First-principles data

hexagonal C2 Nb1 V1 (P-6m2); DFT (PBEsol); volume 10 Å³ per atom
MoPt2-type VNi2; DFT (PBE); volume 11 Å³ per atom; vs measured: volume = 11.57 Å³/atom (diffraction)
orthorhombic Ga2 In1 N5 Sc2 (Imm2); DFT-LDA; volume 11 Å³ per atom
diamond (carbon); DFT-LDA; volume 6 Å³ per atom; vs measured: volume = 5.67 Å³/atom (323 K, diffraction)
KNa5Sb2 (P3m1); DFT-LDA; volume 30 Å³ per atom
chalcopyrite zinc silicon diphosphide; DFT (PBEsol); volume 19 Å³ per atom
CdSnSi2O7 (C2); MACE-MPA-0 (machine-learned potential); volume 12 Å³ per atom
cubic K1 P2 (Fd-3m); PET-OMat-S (machine-learned potential); volume 20 Å³ per atom
Mg2Be4P3N (Cm); DFT (PBEsol); volume 13 Å³ per atom
cubic Ca4 Se1 Te3 (Pm-3m); DFT (PBEsol); volume 30 Å³ per atom
orthorhombic La3 Rh3 Sb2 Sn1 (Amm2); DFT (PBE); volume 24 Å³ per atom
monoclinic Ge1 Re2 Si1 (P21); DFT (PBE); volume 14 Å³ per atom
monoclinic Ir2 Ni1 Pd1 Si4 (Pm); DFT (PBEsol); volume 14 Å³ per atom
orthorhombic I3 Sr1 Tl1 (Cmcm); r2SCAN meta-GGA; volume 44 Å³ per atom
orthorhombic Cu2 Ti1 (Cmcm); DFT-LDA; volume 13 Å³ per atom
In2Al2As3Sb (Pm); DFT-LDA; volume 26 Å³ per atom
monoclinic Ba3 Ge2 Pb7 (C2/m); DFT (PBE); volume 33 Å³ per atom
trigonal Al1 Ga3 In4 S2 Se6 (P3m1); PET-OMat-S+D3(BJ) (machine-learned potential); volume 26 Å³ per atom
tetragonal Cd1 Te2 Zn1 (P-4m2); Stillinger-Weber (force field); volume 31 Å³ per atom
Hf3ZrSSe7 (Cm); PBE+D3(BJ); volume 24 Å³ per atom
monoclinic Ge3 Si5 (Cm); SevenNet-l3i5 (machine-learned potential); volume 22 Å³ per atom
Pd6Pt2GeSi7 (Pm); DFT (PBEsol); volume 15 Å³ per atom
Cu3Rh (Pm-3m); DFT (PBE); volume 13 Å³ per atom
In2NAs (P3m1); r2SCAN meta-GGA; volume 21 Å³ per atom